Calculated properties

Crystal & Space group & System & Functional & Remark & Result & measured \\
\hline
trigonal Cu2Ga2Al(0001) surface & P-3m1 & - & DFT-r2SCAN & - & work function 4.9 eV & - \\
monoclinic La2OsSiAs & C2/m & - & DFT-r2SCAN & the magnetic order is undecided & net magnetic moment μ 0.0 μ_B/atom & - \\
monoclinic Fe8Be4Si4H & Pm & no spin & DFT-r2SCAN & - & ΔE_f -0.1 eV/atom & - \\
SiO2: α-quartz with 2 O removed, structure 6dbd7c & - & - & our DFT code (PBEsol) & - & total energy change from the initial state 0.28 eV & - \\
hexagonal Cu3Ta7O19 & P63/m & - & DFT-HSE06 & - & calculated energy gap 2.5 eV & - \\
rhombohedral LaZrN2(10-14) surface & R-3m & - & RPBE & - & RPBE dissociative adsorption energy of CH4 (adjacent fragments) 0.43 eV & - \\
cubic HfTe3O8 & Ia-3 & - & DFT-r2SCAN & - & volume per atom 15 Å^3/atom & volume = 14.99 Å³/atom (diffraction) \\
orthorhombic Sr3H4(BH4)2 & Immm & - & PBEsol ΔSCF, scaled to measurement & - & first 4f-to-5d absorption energy E_abs of Ce(III) 2.07 eV & - \\
orthorhombic TbIr2B2(111) surface & Fddd & - & RPBE & - & adsorption energy of atomic nitrogen at the GGA-RPBE level -1.13 eV; adsorption energy of atomic oxygen at the GGA-RPBE level -1.54 eV; RPBE adsorption energy difference E_ads(N) − E_ads(O) 0.41 eV & - \\
orthorhombic Li4TeCl2 & Fddd & - & r2SCAN+D4 & - & ΔE_f -1.6 eV/atom & - \\
TaO2Cl & Cmcm & - & DD-r2SCANH with spin-orbit coupling & - & offset of the lowest direct gap above the band gap computed with DD-r²SCANH 0.00 eV & - \\
SrCd2Br6 & R-3 & - & rev-vdW-DF2 & - & ΔE_f -1.3 eV/atom & - \\
tetragonal PrCo2B2 & I4/mmm & - & DFT-r2SCAN & - & ΔE_f -0.4 eV/atom & - \\
tetragonal Ba2ZnF6 & I4/mmm & - & DFT-r2SCAN & - & ΔE_f -3.7 eV/atom & - \\
tetragonal Ba2Ru3ZnP4 & P4/nmm & - & DFT-HSE06 & - & calculated energy gap 0.0 eV & - \\
cubic AcInTe2 & Fm-3m & - & r2SCAN+rVV10 & - & density 7.61 g/cm^3; energy relative to the most stable decomposition products 131 meV atom⁻¹; E_coh per atom 4.05 eV/atom & - \\
rhombohedral ThNCl(0001) surface & R-3m & - & r2SCAN+rVV10 & - & E_surf 0.1 J/m2 & - \\
lithium-doped SnSe with a dopant concentration of 10^15.8 cm⁻³, annealed at 275 °C after growth at 400 °C, an anion share of 1 and a hydrogen partial pressure of 10^−2.5 bar & - & - & VASP (PBEsol with hybrid band edges) & - & log10 p (cm^-3) 18.57; base-10 logarithm of the compensating charge per cubic centimeter 12.61; base-10 logarithm of the equilibrium solubility in cm⁻³ 19.45; supersaturation of the dopant -0.599 eV & - \\
trigonal Th3O4NF(11-20) surface & P3m1 & - & DD-RSH-CAM, with the vacuum from r2SCAN & - & E_vac − E_VBM (DD-RSH-CAM) 4.82 eV; depth of the DD-RSH-CAM conduction band minimum below the vacuum level -0.43 eV & - \\
CuAuSc2O4 & R-3m & (10-14) surface & HSE06, with the vacuum from r2SCAN & - & ionization energy of the lowest-energy surface (HSE06) 5.25 eV; HSE06 electron affinity 2.15 eV & - \\
trigonal BiCl3 & P-3 & - & HSE06+D3 & - & ΔE_f -1.1 eV/atom & BiCl3 (phase not stated): formation enthalpy = -379.1 kJ/mol, or -0.9823 eV/atom (298 K) \\
orthorhombic Cs2Al2Si3O10 & Fdd2 & - & DFT-r2SCAN & - & ε_∞ (r2SCAN) 2.40 & - \\
orthorhombic Zr2Os3Ir & Cmcm & O_i & DFT-r2SCAN & - & binding energy (BE) of one additional O atom 1.59 eV; change in cell volume induced by one extra oxygen atom 8.9 Å³; difference in total cell magnetic moment (with minus without one interstitial O atom) 0.00 μB & - \\
orthorhombic LiZr2Os3Si3 & Amm2 & - & DFT-r2SCAN & - & ΔE_f -0.7 eV/atom & - \\